Calculated properties

lead-tin yellow type I (space group I4/mmm), using the Ba2SnO4 cell parameters by hybrid DFT (HSE06) → calculated direct band gap 3.176 eV
half-Heusler NiMnSb (space group F-43m) by DFT (r2SCAN) → DOS near EF (about ±0.2 eV) 0.263 states/eV per atom, mean carrier speed at the Fermi energy 8.173 10⁵ m/s, spin polarization P close to the Fermi level 65.94 %, maximum local spin moment 3.888 Bohr magnetons [lab value: ordered moment = 3.85 μB (half-Heusler, for Mn, spin moment only, XMCD sum rules)]
HfZrO4 (space group Pmmn) by DFT (r2SCAN) (remark: doubtful) → hole effective mass mh* harmonically averaged over directions 1.582 m_e
La3Pt7Pd2 (space group R-3m) by DFT (LDA) (remark: doubtful: it includes the strain energy of another functional's geometry) → E_form -0.90 eV/atom
In2Ga2ZnCuO8 (space group Pm), +2% uniaxial strain along [010] by hybrid DFT (HSE06) → calculated VBM–CBM gap 1.98 eV
RhAgCuAl5 (space group P3m1) by hybrid DFT (HSE06) → calculated VBM–CBM gap 0.00 eV
alpha-nitrogen (space group Pa-3), under 1.5 GPa by HSE06+D3 (remark: doubtful: the pseudopotential, basis or grid may have caused an error) → calculated direct band gap 9.274 eV, hole effective mass mh* harmonically averaged over directions 7.873 m_e [lab value: N2 (Pa-3): optical gap = 8.5 eV (film, 6 K, VUV absorption)]
CaYZn2Ga2 (space group P-3m1), +2% isotropic strain within the (0001) plane by DFT (LDA) → DOS near EF (about ±0.2 eV) 0.414 states/eV per atom
C2H2N6O4 (space group P2_1/c), under 1.5 GPa by SevenNet-0+D3(BJ) (machine-learned potential) (remark: without LO-TO splitting) → highest-frequency Γ mode without LO–TO splitting 3038 1/cm
Zn2SeTe (space group P-4m2) by PBEsol+D3(BJ) → volume 24.2 Å³/atom
Sr3In2O4Te2 (space group R-3m), under 4.5 GPa by HSE12 → calculated VBM–CBM gap 0.00 eV
SnGeSe4 (space group P-42c) by SevenNet-l3i5 (machine-learned potential) → E_form -0.28 eV/atom
germanium tetrahydride (space group C2/c) by DFT (r2SCAN) (remark: doubtful: it includes the strain energy of another functional's geometry) → E − E(P212121) 153.0 meV per atom
Nb2ZrS4Te2 (space group P-3m1) by N12-SX → calculated VBM–CBM gap 0.00 eV
AlRuO3 (space group Pm-3m) by WC (remark: doubtful) → DOS near EF (about ±0.2 eV) 0.743 states/eV per atom
Sn3SSeTe (space group C2), C2 order with 71% unlike pairs by hybrid DFT (HSE06) (remark: doubtful: it includes the strain energy of another functional's geometry) → relative energy vs. Imm2 ordering -2.924 meV per atom
Ni3CuAl2 (space group P3m1) by EAM (force field) (remark: doubtful: it relaxed to a cell whose proportions differ from the given one's by over 8%) → B0 65 GPa
ZrSn2S6 (space group P-31c) by r2SCAN+rVV10 (remark: doubtful: it includes the strain energy of another functional's geometry) → total energy with respect to the P-31m configuration with 67% unlike-atom pairs -0.859 meV per atom
HfPt2Se3Te3 (space group Cm) by DFT (LDA) (remark: doubtful: it includes the strain energy of another functional's geometry) → E_form -0.49 eV/atom
Sc2MnC2 (space group C2/m) by DFT (r2SCAN) (remark: doubtful: two programs disagree under PBEsol) → optical reflectivity at a wavelength of 589 nm 38.31 %, optical extinction coefficient at a wavelength of 589 nm 1.924
CdZn2SeTe2 (space group P3m1), +1.5% [11-20] uniaxial strain, lateral dimensions fixed by hybrid DFT (HSE06) → calculated direct band gap 0.991 eV, E_strain 0.823 meV per atom, longitudinal stress in uniaxial tension (+) or compression (−) 1.091 GPa
stannite CuMn2InSe4, uniaxial strain ∥ [110]: -1% by hybrid DFT (HSE06) → cell parameter a 5.837 Å, c-axis length 11.85 Å, mass per unit volume 4.968 g cm⁻³, mean nearest-neighbor separation 2.500 Å, shortest In–neighbor distance in the first coordination shell 2.598 Å, longest In bond length in the first coordination shell 2.602 Å [lab value: unstrained CuMn2InSe4 (I-42m): a = 5.811, c = 11.574 Å (powder X-ray diffraction)]
SrLa2Cu3Ag3 (space group P-62m), -1.6% uniaxial strain along [11-20] by DFT (r2SCAN) → DOS near EF (about ±0.2 eV) 0.618 states/eV per atom, E_strain 0.737 meV per atom, longitudinal stress in uniaxial tension (+) or compression (−) -0.622 GPa
TiPt7 (space group I4/mmm) by PBEsol+DMFT → calculated VBM–CBM gap 0.00 eV
Mn2CoNi (space group Cmmm) by PET-OMat-S (machine-learned potential) → volume 10.6 Å³/atom
RuPt2PdSi4 (space group Pm) by SevenNet-l3i5 (machine-learned potential) (remark: without LO-TO splitting) → highest-frequency Γ mode without LO–TO splitting 374 1/cm
YPt2Ge2 (space group P4/nmm), under 3 GPa by CHGNet 0.3.0 (machine-learned potential) → volume 18.4 Å³/atom
Si7C6Ge (space group R3m), under 1 GPa by r2SCAN+rVV10 → cell parameter a 3.048 Å, mean nearest-neighbor separation 1.916 Å, shortest Ge–neighbor distance in the first coordination shell 2.485 Å, longest Ge bond length in the first coordination shell 2.485 Å
Zr2O (space group P-3m1) by DFT (r2SCAN) → elastic stiffness constant C13 115.5 GPa, elastic stiffness constant C33 289.7 GPa, elastic stiffness constant C44 98.55 GPa, Poisson's ratio νH in the Hill approximation 0.264, longitudinal acoustic velocity (polycrystalline average) 6.635 km/s, S-wave velocity of the polycrystalline material 3.756 km/s
AgNi8In3 (space group R3m) by PET-OMat-S (machine-learned potential) → E_form -0.01 eV/atom
CuSnBi (space group P-43m) by DFT (r2SCAN) → volume 24.3 Å³/atom
TiCu6Al (space group Pmm2) by DFT (LDA) (remark: doubtful: it includes the strain energy of another functional's geometry) → E_form -0.13 eV/atom